Computed values

Task: estimate the hybrid DFT (HSE06) result for a (10-10) slab of AuClRb2 (space group R-3m, rhombohedral) (8.1 Å film).
Answer: calculated bandgap 1.3 eV

Task: estimate the r2SCAN+SOC result for a (10-10) slab of GaRu3Sc4 (space group R-3m, rhombohedral) (3.9 Å film).
Answer: calculated bandgap 0.0 eV

Task: estimate the HSE06+D3 result for a 2D sheet of ordered W0.5Mo0.5SSe (space group C2/m, monoclinic) (1 layer).
Answer: calculated bandgap 2.2 eV
In experiments on W0.5Mo0.5SSe (alloy, P63/mmc), the optical gap is 1.74 eV (nanostructure, UV-Vis absorbance).

Q: What does v2-sregTM give for PtSi2Zr2 (space group P4/mbm, tetragonal)?
A: The calculated bandgap is 0.0 eV.

Task: estimate the DFT (LDA) result for a film, in (100) orientation, of Pd2Zn5 (about 13 Å thick).
Answer: calculated bandgap 0.0 eV

Task: estimate the WC result for the (110) surface of Al2GeS (space group I-42d) (7.9 Å film).
Answer: calculated bandgap 0.7 eV

Q: What does DFT (LDA) give for ordered Ta0.5Nb0.5C (space group P4/mmm, tetragonal)?
A: The calculated bandgap is 0.0 eV.

Task: estimate the PBEsol+DMFT result for a (110) slab of Hf5MnRh4 (space group P4/mmm, tetragonal) (4.5 Å film).
Answer: calculated bandgap 0.0 eV

Task: estimate the hybrid DFT (HSE06) result for BaInPt2Sn (space group P2_1/m, monoclinic).
Answer: calculated bandgap 0.0 eV

Task: estimate the hybrid DFT (HSE06) result for the (100) surface of BaSbO2Cl (space group Cmcm) (11.6 Å film).
Answer: calculated bandgap 2.8 eV

Q: What does hybrid DFT (HSE06) give for a (110) slab of N5Nb2Ti2Zr (space group I4mm, tetragonal) (8.7 Å film)?
A: The calculated bandgap is 0.0 eV.

Task: estimate the DFT (LDA) result for a sheet of ZrGeSeTe3 (space group Cmc21) (1 layer).
Answer: calculated bandgap 0.9 eV

Task: estimate the hybrid DFT (HSE06) result for the (001) surface of MgV2O6 (space group C2/c) (8.1 Å film).
Answer: calculated bandgap 4.6 eV

Q: What does DFT-PBEsol give for a (110) slab of N5Nb3Ti2 (space group I4/mmm, tetragonal) (6.5 Å film)?
A: The calculated bandgap is 0.0 eV.

Task: estimate the DFT (r2SCAN) result for Ag7Zn2Ga2 (space group Imm2).
Answer: calculated bandgap 0.0 eV

Q: What does HISS give for CNTa4 (space group C2/m, monoclinic)?
A: The calculated bandgap is 0.0 eV.